First-principles data

compound  space group  case  measured  method  result
Sr2Cr3As2O2  I-4m2  at 12 GPa  -  r2SCAN  cell length a 3.960 Å; lattice parameter c 17.24 Å; crystallographic density D_x 6.304 g cm⁻³; average nearest-neighbor distance 2.323 Å; minimum first-shell coordination distance d_min of Cr 1.980 Å; first-shell Cr bond distance (max.) 2.479 Å
Be2Hg2STe3  Pmm2  -3% biaxial strain in the (001) plane  -  HSE06  cell length a 3.979 Å; unit-cell edge length b 4.042 Å; lattice parameter c 12.54 Å; crystallographic density D_x 6.869 g cm⁻³; average nearest-neighbor distance 2.486 Å; minimum first-shell coordination distance d_min of Hg 2.569 Å
Li2MgCl4  Cmmm  -  -  r2SCAN  cell length a 7.278 Å; unit-cell edge length b 10.35 Å; lattice parameter c 3.629 Å; crystallographic density D_x 2.187 g cm⁻³; average nearest-neighbor distance 2.515 Å; avg. distance from Li to its 6 NNs 2.577 Å
In2Ag2SeS3  No. 5  +0.5% isotropic strain within the (001) plane  -  HSE06  cell length a 12.99 Å; unit-cell edge length b 5.975 Å; lattice parameter c 5.971 Å; crystallographic density D_x 5.007 g cm⁻³; average nearest-neighbor distance 2.519 Å; minimum first-shell coordination distance d_min of S 2.483 Å
Al2BP2As  No. 156  +1% isotropic strain within the (0001) plane  -  r2SCAN  cell length a 3.747 Å; lattice parameter c 9.179 Å; crystallographic density D_x 2.999 g cm⁻³; average nearest-neighbor distance 2.198 Å; minimum first-shell coordination distance d_min of B 1.969 Å; first-shell B bond distance (max.) 1.969 Å
WTaSe3S  No. 6  -  -  r2SCAN+D3(BJ)  cell length a 5.804 Å; unit-cell edge length b 3.347 Å; lattice parameter c 6.604 Å; crystallographic density D_x 8.564 g cm⁻³; average nearest-neighbor distance 2.489 Å; β (conventional cell) 106.7 degrees
delafossite CuScO2  No. 166  -  a = 3.216, c = 17.089 Å (3-layer polytype, diffraction)  r2SCAN  cell length a 3.216 Å; lattice parameter c 17.03 Å; crystallographic density D_x 4.589 g cm⁻³; average nearest-neighbor distance 1.895 Å; minimum first-shell coordination distance d_min of O 1.822 Å; first-shell O bond distance (max.) 1.822 Å
PdSc3O  No. 140  -  -  r2SCAN  cell length a 6.090 Å; lattice parameter c 8.829 Å; crystallographic density D_x 5.220 g cm⁻³; average nearest-neighbor distance 2.318 Å
In5B2AsSb6  No. 160  -  -  r2SCAN  cell length a 4.332 Å; lattice parameter c 75.65 Å; crystallographic density D_x 5.676 g cm⁻³; average nearest-neighbor distance 2.569 Å
AuKC2  No. 123  -  -  HSE06  cell length a 4.323 Å; lattice parameter c 5.205 Å; crystallographic density D_x 4.440 g cm⁻³; average nearest-neighbor distance 1.893 Å
Ga3InP2Sb2  No. 160  -  -  r2SCAN  cell length a 4.165 Å; lattice parameter c 41.28 Å; crystallographic density D_x 5.055 g cm⁻³; average nearest-neighbor distance 2.491 Å; minimum first-shell coordination distance d_min of Sb 2.596 Å; first-shell Sb bond distance (max.) 2.790 Å
MgIn2SeSTe2  P1  -  -  r2SCAN  cell length a 6.059 Å; unit-cell edge length b 6.209 Å; lattice parameter c 7.283 Å; crystallographic density D_x 4.630 g cm⁻³; average nearest-neighbor distance 2.590 Å
BaGeAs2O8  No. 12  -2% isotropic strain within the (001) plane  -  r2SCAN  cell length a 7.944 Å; unit-cell edge length b 5.217 Å; lattice parameter c 7.906 Å; crystallographic density D_x 4.966 g cm⁻³; minimum first-shell coordination distance d_min of Ge 1.834 Å; first-shell Ge bond distance (max.) 1.890 Å
Mo4Ta  No. 2  -  -  r2SCAN  cell length a 3.180 Å; unit-cell edge length b 5.267 Å; lattice parameter c 5.267 Å; crystallographic density D_x 11.69 g cm⁻³; average nearest-neighbor distance 2.739 Å; avg. distance from Ta to its 8 NNs 2.773 Å
TiRuNi2  P4/mmm  -  -  r2SCAN  cell length a 3.616 Å; lattice parameter c 3.760 Å; crystallographic density D_x 8.997 g cm⁻³; average nearest-neighbor distance 2.557 Å
Ni2ZrMg  No. 123  -  -  r2SCAN  cell length a 3.156 Å; lattice parameter c 6.224 Å; crystallographic density D_x 6.237 g cm⁻³; average nearest-neighbor distance 2.699 Å